First-principles data

[HSE06] tetragonal Mn₂AuCuN (P4/mmm, no. 123): calculated bandgap energy = 0.00 eV
[PBEsol] NaBaAgGeS4 (I-4): calculated bandgap energy = 1.56 eV
[r²SCAN] cubic UAl₃ (Pm3̄m, no. 221), +2.25% uniaxial strain along [001] (remark: not the ground state): calculated bandgap energy = 0.00 eV; vs experimental value: unstrained UAl3 (Pm-3m): band gap = 0 eV (a metal, no gap)
[B3PW91] 4H-ZnS (P6₃mc, no. 186), -3% uniaxial strain along [1-100]: calculated bandgap energy = 3.54 eV; vs experimental value: unstrained ZnS (4H, P63mc): band gap = 3.85 eV
[r2SCANh] rhombohedral SrSnF₆ (R3̄, no. 148): calculated bandgap energy = 7.66 eV
[r2SCAN+D3(BJ)] trigonal Ti₂SnSe₆ (P3̄1m, no. 162), at 1 GPa: calculated bandgap energy = 0.00 eV
[TM] monoclinic PbSnO₃ (C2/m, no. 12), -1.5% biaxial strain in the (001) plane: calculated bandgap energy = 2.00 eV; vs experimental value: unstrained PbSnO3 (Fd-3m): band gap = 2.8 eV (powder, UV-vis diffuse reflectance)
[PBEsol+DMFT] tetragonal Y₂CoPt₃Si₄ (P4̄m2, no. 115): calculated bandgap energy = 0.00 eV
[PBEsol] trigonal Fr₂KI₃ (P3̄m1, no. 164), P-3m1 order with 17% unlike pairs: calculated bandgap energy = 3.46 eV
[OFR2] trigonal Hf₂SnS₂Se₄ (P3m1, no. 156), at 2 GPa: calculated bandgap energy = 0.45 eV
[HISS] Ca4Ir2Rh2AlGa (C2): calculated bandgap energy = 0.00 eV
[r2SCAN+D3(BJ)-ATM] GeSeTe (Immm), at 4.5 GPa: calculated bandgap energy = 0.00 eV